Computed values

When Sc5SiTe4 (I4/m) is calculated with GGA-PBEsol (remark: without LO-TO splitting), the highest optical phonon frequency at Γ is 367 cm-1.

When HfSn₂PtS₈ (P3m1) (biaxial ε_∥ = +3.6%, (0001) plane) is calculated with r²SCAN+rVV10, the volume per atom is 23 Å³/atom.

We ran r²SCAN on Sn₃SSeTe (C2) (C2 atomic arrangement with 71% mixed pairs) and found that its formation enthalpy is -0.3 eV atom⁻¹.

We ran PET-OMAD-S (machine-learned potential) on Zr₄NiPt₃Ge₄ (Pm) (uniaxially strained by -1.5% along [010]) and found that its energy difference ΔE with respect to the unstrained lattice is 1.682 meV/atom and its applied uniaxial stress (σ > 0 for tension) is -2.236 GPa.

When Sc₂TiO (P6₃/mmc) is calculated with PBEsol+DMFT, the maximum dynamically screened moment of a d shell in the paramagnetic state is 0.191 Bohr magnetons, the max. d-shell μ_inst is 1.681 Bohr magnetons and the mass enhancement m*/m is 1.109.

We ran PET-OMAD-S+D3(BJ) (machine-learned potential) on C₅FeO₅ (C2/c) (at 4.5 GPa) and found that its volume per atom is 12 Å³/atom. Experiment gives C5FeO5 (C2/c) at ambient pressure a volume of 16.01 Å³/atom (diffraction).

When NbPt3S8 (P-3m1) (+3.6% biaxial strain in the (0001) plane) is calculated with v2-sregTM, the electronic DOS in a window of about ±0.4 eV centered on the Fermi energy is 0.252 states/eV per atom.

We ran revTPSS on BaSrCuP₂ (Cmc2₁) (biaxial ε_∥ = +2%, (001) plane) and found that its calculated E_gap is 0.0 eV.

When rock salt BaO ([001]–[110] shear strain: +4.5%) is calculated with LDA, the energy difference ΔE with respect to the unstrained lattice is 4.764 meV/atom and the σ_shear is 1.673 GPa.

We ran r²SCAN on KH₂PO₃Se (Cm) and found that its volume per atom is 15 Å³/atom.

When Ti₂SnS₃Se₃ (P3m1) (uniaxially strained by -0.5% along [11̄00]) is calculated with rev-vdW-DF2, the electronic DOS in a window of about ±0.2 eV centered on the Fermi energy is 0.202 states/eV per atom, the energy difference ΔE with respect to the unstrained lattice is 0.231 meV/atom and the applied uniaxial stress (σ > 0 for tension) is -0.550 GPa.

We ran r²SCAN on MoCu₃Se₄ (P4̄3m) (remark: doubtful: a missing or small moment may come from starting with too little spin, or none) and found that its electronic DOS in a window of about ±0.2 eV centered on the Fermi energy is 0.825 states/eV per atom.

We ran HSE on SrInVF6 (P312) and found that its highest spin moment of any atom is 1.868 Bohr magnetons.

We ran GGA-PBEsol on In₄PAs₃ (Amm2) and found that its volume per atom is 28 Å³/atom.

When Li₂MgCl₄ (Cmmm) is calculated with LAK, the formation enthalpy is -2.2 eV atom⁻¹.

When KYHfTiO₆ (F4̄3m) (at 4 GPa) is calculated with MS1, the hole conductivity effective mass (directional harmonic mean) is 1.197 mₑ.

We ran GW (G0W0 from PBE) on Ga₂AlAs₃ (I4̄m2) and found that its calculated direct gap E_g,dir is 1.724 eV.

When Mg3Y2Co2 (Cmmm) (+1.2% shear strain between [100] and [010]) is calculated with r²SCAN+rVV10, the electronic DOS in a window of about ±0.2 eV centered on the Fermi energy is 0.662 states/eV per atom.

When Fe2NiPb (P4/mmm) is calculated with LDA, the electronic DOS in a window of about ±0.2 eV centered on the Fermi energy is 0.817 states/eV per atom, the average Fermi velocity is 2.388 10⁵ m/s, the spin polarization near the Fermi level is -42.11 % and the highest spin moment of any atom is 2.181 Bohr magnetons.

We ran vdW-DF-cx on C₄H₁₀NO₅Re (Pca2₁) (at 0.5 GPa) (remark: doubtful) and found that its m_e* is 9.18 mₑ.

When Mn₂IrCo₂PdGa₂ (Fmm2) is calculated with r²SCAN, the magnetic moment per atom is 1.3 μB per atom.

We ran SCAN+rVV10 on MoPb₃S₆Se₂ (C2/m) and found that its calculated E_gap is 0.0 eV.

We ran GGA-PBEsol on Ni₄Te₃SO₄ (I4mm) (ISPIN = 1) and found that its electronic DOS in a window of about ±0.4 eV centered on the Fermi energy is 0.726 states/eV per atom and its ΔE relative to the ferromagnetic (FM) start is 18.13 meV per Ni atom.

We ran r²SCAN+D3(BJ) on C₂As₂O₆S₂ (C2/c) (at 6 GPa) and found that its volumetric mass density is 3.542 g cm⁻³, its average nearest-neighbour interatomic distance is 1.486 Å and its average distance from the As site to its first coordination shell is 1.920 Å.